Computed values

Compound & Space group & Functional & Remark & Result & measured \\
\hline
BSeF & R3m, No. 160 & r²SCAN+rVV10 & - & phonon cutoff frequency 1285 1/cm; frequency of the highest longitudinal optical (LO) mode at the Γ point 1284 1/cm; phonon band center 393 1/cm; Debye temp. (from avg. phonon frequency) 755 K; maximum phonon gap width Δω$_{max}$ 458 1/cm; vibrational zero-point energy 73.2 meV per atom & - \\
MoPt2-type Pt$_2$V & Immm, No. 71 & r²SCAN & - & phonon cutoff frequency 274 1/cm; phonon band center 154 1/cm; Debye temp. (from avg. phonon frequency) 296 K; maximum phonon gap width Δω$_{max}$ 0 1/cm; vibrational zero-point energy 28.7 meV per atom; c$_v$ at 298 K 0.161 kJ/(kg K) & - \\
tantalum selenide (TaSe$_2$) & R-3m, No. 166 & r²SCAN+rVV10 & - & phonon cutoff frequency 272 1/cm; phonon band center 155 1/cm; Debye temp. (from avg. phonon frequency) 297 K; maximum phonon gap width Δω$_{max}$ 54 1/cm; vibrational zero-point energy 28.8 meV per atom & TaSe2 (1T, commensurate CDW (star-of-David), triclinic AC stacking, P-1): Debye temperature = 206 K (single crystal, calorimetric, specific heat) \\
Sm$_3$SbO$_7$ & Cmcm, No. 63 & r²SCAN & - & phonon cutoff frequency 757 1/cm; phonon band center 326 1/cm; Debye temp. (from avg. phonon frequency) 626 K; maximum phonon gap width Δω$_{max}$ 6 1/cm; vibrational zero-point energy 60.7 meV per atom; c$_v$ at 298 K 0.317 kJ/(kg K) & - \\
thallium phosphide (TlP$_5$) & Pmc2$_1$, No. 26 & r²SCAN & - & phonon cutoff frequency 488 1/cm; phonon band center 245 1/cm; Debye temp. (from avg. phonon frequency) 470 K; maximum phonon gap width Δω$_{max}$ 45 1/cm; vibrational zero-point energy 45.6 meV per atom; c$_v$ at 298 K 0.359 kJ/(kg K) & - \\
calcium magnesium phosphide (Ca$_2$MgP$_2$) & Cmc2$_1$, No. 36 & r²SCAN & - & phonon cutoff frequency 407 1/cm; frequency of the highest longitudinal optical (LO) mode at the Γ point 407 1/cm; phonon band center 213 1/cm; Debye temp. (from avg. phonon frequency) 409 K; maximum phonon gap width Δω$_{max}$ 0 1/cm; vibrational zero-point energy 39.6 meV per atom & - \\
titanium sulfide (TiS$_2$) & R-3m, No. 166 & r²SCAN+rVV10 & has imaginary modes; may be too low, without LO-TO splitting & phonon cutoff frequency 403 1/cm & - \\
barium iron niobium oxide (Ba$_3$Fe$_2$NbO$_9$) & P-3m1, No. 164 & r²SCAN+U & may be too low, without LO-TO splitting & phonon cutoff frequency 753 1/cm & - \\